Computed values

PBE+D3(BJ) gives S7 Se1 Ta3 W1 (space group P3m1) (remark: doubtful) a DOS near EF (about ±0.4 eV) of 0.479 states/eV per atom. DFT (PBEsol) predicts that Ga1 Nb1 S4 (space group P2/m) (remark: doubtful: it includes the strain energy of another functional's geometry) has a ΔHf of -0.74 eV atom⁻¹. Measurements on SiZrO4 (I41/amd) find a volume of 10.97 Å³/atom (diffraction). DFT (PBEsol) gives SiZrO4 (space group R-3m) an average volume per atom of 9.3 Å3/atom. MACE-MPA-0 (machine-learned potential) predicts that Ag1 In1 O6 Si2 (space group I-42m) (remark: without LO-TO splitting) has a highest Γ-point phonon frequency of 779 cm^-1. GFN1-xTB (tight binding) gives Mo2 S3 Se5 W2 (space group P3m1) an average volume per atom of 18.4 Å3/atom. mBJ gives Hf1 O6 Sr2 Ti1 (space group Pmm2) (remark: doubtful) an orientationally averaged effective hole mass (harmonic average) of 1.473 m₀. DFT (PBE) gives Hf1 Nb1 O6 Pb2 (space group P4/mmm) (applied [110]–[001] shear of +4.5%) a theoretical band gap Eg of 0.00 eV. rev-vdW-DF2 predicts that F1 Nb1 P1 (space group P-6m2) has a theoretical band gap Eg of 0.00 eV. DFT (PBE) gives Hf1 O6 Sr2 Zr1 (space group I4/m) a lattice parameter a of 5.797 Å, a unit cell dimension c of 8.364 Å, a density ρ of 6.391 g cm⁻³, a mean NN distance of 2.197 Å, a shortest O–neighbor distance in the first coordination shell of 2.082 Å and a maximum distance from O to its first-shell neighbors of 2.108 Å. r2SCAN meta-GGA gives a sheet of InS (+0.8% uniaxial strain in its plane, at right angles to a shortest lattice vector) an ionization potential (IP) of 6.59 eV. DFT-LDA predicts that ordered In0.25Ga0.75As (space group Amm2) (under biaxial strain of +4.5% in the (001) plane) has an average volume per atom of 24.7 Å3/atom. DFT-LDA gives TiSi3O8 (space group R3m) (+1.12% shear strain between [0001] and [1-100]) (remark: doubtful: the differences between the cells may be largely numerical noise or rounding) an orientationally averaged effective hole mass (harmonic average) of 1.450 m₀. GW (G0W0@PBE) predicts that LaYO3 (space group P3m1) (-2.25% uniaxial strain along [1-100]) has a theoretical direct band gap of 6.101 eV. AM05 predicts that a 2D form of carbon (both in-plane lattice constants changed by +1.6%) has a total energy per atom referenced to zero strain of 16.69 meV atom⁻¹ and a mean in-plane stress (σxx + σyy)/2 (negative in compression) of 5.974 N/m. DFT (PBEsol) predicts that Ba1 O6 Pb1 Sn2 (space group P4/mmm) (keeping the BaPbTi2O6 lattice) has a me* of 0.29 m₀. DFT (PBE) predicts that Ba3 Hf1 O9 Zr2 (space group Cmmm) ((001)-plane biaxial strain: +3%, cell clamped out of plane) has a me* of 0.50 m₀. Measurements on Ga0.75Al0.25N (alloy, P63mc) find a band gap of 3.95 eV (film, 106 nm, 300 K, spectroscopic ellipsometry). GW (G0W0@PBEsol) gives ordered Ga0.75Al0.25N (space group P3m1) a theoretical band gap Eg of 3.62 eV. DFT (PBEsol) gives CoNi3GeSi3 (space group Pm) (at 1.5 GPa) a DOS near EF (about ±0.2 eV) of 0.274 states/eV per atom. PBE+U predicts that O6 Sr3 V1 Y1 (space group C2/c) has an average volume per atom of 14.8 Å3/atom. DFT (PBE) gives niobium mononitride (space group P6_3mc) a DOS near EF (about ±0.2 eV) of 0.305 states/eV per atom and an average vF of 3.350 10⁵ m/s. DFT (PBEsol) gives NaLiW2O4 (space group C2/m) (+4.5% uniaxial strain along [010], other dimensions held) a mean NN distance of 2.127 Å, a shortest W–neighbor distance in the first coordination shell of 2.090 Å and a maximum distance from W to its first-shell neighbors of 2.172 Å. DFT (PBE) predicts that a sheet of GaTe (+1.5% uniaxial strain in its plane, at right angles to a shortest lattice vector) has an orientationally averaged effective hole mass (harmonic average) of 1.621 m₀, a total energy per atom referenced to zero strain of 1.265 meV atom⁻¹ and a uniaxial membrane stress (negative in compression) of 0.790 N/m. DFT (PBEsol) predicts that tetragonal lead titanium oxide ([110] axis strained by +4.5%, remaining dimensions unchanged) has a total energy per atom referenced to zero strain of 19.33 meV atom⁻¹ and a stress along the uniaxial loading direction (positive for tension) of 10.90 GPa. DFT (PBEsol) gives Sr3Ru2O7 (space group I4/mmm) (-1.5% uniaxial strain along [110]) a DOS near EF (about ±0.4 eV) of 0.559 states/eV per atom, a DOS spin polarization near EF of -0.13 % and a stress along the uniaxial loading direction (positive for tension) of -0.524 GPa. DFT (PBEsol) predicts that VNbSe4 (space group Cmmm) (+2% biaxial strain in the (001) plane, other dimensions held) has a total magnetic moment per atom of 0.12 μB per atom. r2SCAN meta-GGA gives Cd1 Hg1 S1 Se1 (space group Pmm2) a ΔHf of -0.51 eV atom⁻¹. DFT-LDA gives WMo6CrN8 (space group Pm) (+2% biaxial strain in the (001) plane) a DOS near EF (about ±0.4 eV) of 0.478 states/eV per atom, a total energy per atom referenced to zero strain of 17.41 meV atom⁻¹ and a mean in-plane stress σ∥ (positive = tensile) of 14.25 GPa. DFT-LDA gives Ba3 Bi1 Na1 O6 (space group R-3c) (+1% uniaxial deformation along [1-100]) an average volume per atom of 16.8 Å3/atom. HSE06@PBE gives hexagonal yttrium orthoaluminate a theoretical band gap Eg of 5.40 eV. DFT (PBE) gives a 2D form of stannous oxide an ionization potential (IP) of 5.26 eV. DFT (PBE) gives Hg2 Pb2 S3 Se1 (space group R3m) a me* of 0.19 m₀. DFT (PBE) predicts that As1 Fe2 I1 Zr2 (space group R3m) (pressure: 5 GPa) has a volume strain εV of -3.351 %.